DFT results

Task: estimate the r2SCAN result for Li2CdGeSe2Te2 (space group #5).
Answer: formation enthalpy -0.74 eV atom⁻¹

Task: estimate the LDA result for Pt5Zn (space group #65) (remark: doubtful: it includes the strain energy of another functional's geometry).
Answer: formation enthalpy -0.22 eV atom⁻¹

Q: What does SevenNet-0+D3(BJ) (machine-learned potential) give for Ag2SnSe2Te (space group #36)?
A: The formation enthalpy is -0.15 eV atom⁻¹.

Q: What does PBEsol give for Cu4SnPbSe6 (space group #8)?
A: The formation enthalpy is -0.22 eV atom⁻¹.

Task: estimate the vdW-DF3-opt1 result for CaMgBiI (space group #166).
Answer: formation enthalpy -1.14 eV atom⁻¹

Task: estimate the r2SCAN result for Ba3TiSn2O9 (space group #164).
Answer: formation enthalpy -2.78 eV atom⁻¹

Q: What does r2SCAN give for Li2BaSnTe2Se2 (space group #42)?
A: The formation enthalpy is -1.21 eV atom⁻¹.

Task: estimate the vdW-DF-C09 result for V2ZrTiN4 (space group Cmmm) (remark: not the ground state; doubtful: it includes the strain energy of another functional's geometry).
Answer: formation enthalpy -1.83 eV atom⁻¹

Q: What does mBEEF give for Pb3MgSe2Te2 (space group #160) (remark: doubtful: it includes the strain energy of another functional's geometry)?
A: The formation enthalpy is -0.59 eV atom⁻¹.

Q: What does HSE06 give for SrAg2Se2 (space group #139)?
A: The formation enthalpy is -0.94 eV atom⁻¹.

Q: What does RPA@r2SCAN give for KAlO2 (space group #194)?
A: The formation enthalpy is -2.69 eV atom⁻¹.
Experiment gives KAlO2 (Pbca) a formation enthalpy of -1141 kJ/mol (298 K).

Task: estimate the BEEF-vdW result for Ag2HgSnS4 (space group #121).
Answer: formation enthalpy -0.25 eV atom⁻¹

Q: What does PET-OMat-S (machine-learned potential) give for ScGe2SbSeS4 (space group #8)?
A: The formation enthalpy is -0.65 eV atom⁻¹.

Q: What does LDA give for BaSrGe4As4 (space group #10)?
A: The formation enthalpy is -0.43 eV atom⁻¹.

Q: What does RPA@r2SCAN give for AlB2-type ScB2 (space group #191)?
A: The formation enthalpy is -0.88 eV atom⁻¹.
In the lab, it shows a formation enthalpy of -307 kJ/mol (298 K, solute-solvent drop calorimetry).

Q: What does r2SCAN+D3(BJ) give for Rb2ZrF4Cl2 (space group #12) (remark: doubtful: it includes the strain energy of another functional's geometry)?
A: The formation enthalpy is -3.24 eV atom⁻¹.

Q: What does PBEsol give for LuMoN3 (space group #63)?
A: The formation enthalpy is -0.97 eV atom⁻¹.

Q: What does MS2 give for ScInAl2N4 (space group #10) (remark: doubtful: it includes the strain energy of another functional's geometry)?
A: The formation enthalpy is -1.05 eV atom⁻¹.

Q: What does LDA give for antiperovskite K3AuO?
A: The formation enthalpy is -0.80 eV atom⁻¹.

Q: What does r2SCAN give for Pb2Cd2SSe3 (space group Pm)?
A: The formation enthalpy is -0.67 eV atom⁻¹.

Task: estimate the r2SCAN result for Cs3TaSe2Po2 (space group #42).
Answer: formation enthalpy -1.08 eV atom⁻¹

Task: estimate the r2SCAN result for WCu (space group #194).
Answer: formation enthalpy 1.21 eV atom⁻¹

Task: estimate the WC result for SnSiO4 (space group C2221) (remark: doubtful: it includes the strain energy of another functional's geometry).
Answer: formation enthalpy -2.05 eV atom⁻¹

Q: What does RPA@r2SCAN give for RbCsS (space group #216) (remark: doubtful: it includes the strain energy of another functional's geometry)?
A: The formation enthalpy is -1.28 eV atom⁻¹.

Q: What does HSE06 give for Ti3Mn2Pd (space group #123)?
A: The formation enthalpy is -0.02 eV atom⁻¹.

Q: What does r2SCAN give for ZrNb3C4 (space group #139)?
A: The formation enthalpy is -0.79 eV atom⁻¹.

Task: estimate the r2SCAN+rVV10 result for Sn2PtS5Se (space group P3m1).
Answer: formation enthalpy -0.53 eV atom⁻¹

Task: estimate the optB88-vdW result for ordered Hf1.5Ti2.5In (space group #5) (remark: doubtful: it includes the strain energy of another functional's geometry).
Answer: formation enthalpy -0.04 eV atom⁻¹

Task: estimate the PBEsol result for MnSn4 (space group #229).
Answer: formation enthalpy 0.07 eV atom⁻¹

Q: What does r2SCAN give for HfSnGe2O8 (space group #44)?
A: The formation enthalpy is -2.24 eV atom⁻¹.

Task: estimate the PBEsol result for AgAuSe2 (space group #12).
Answer: formation enthalpy -0.07 eV atom⁻¹

Q: What does r2SCAN give for CaMoN2 (space group #194)?
A: The formation enthalpy is -1.08 eV atom⁻¹.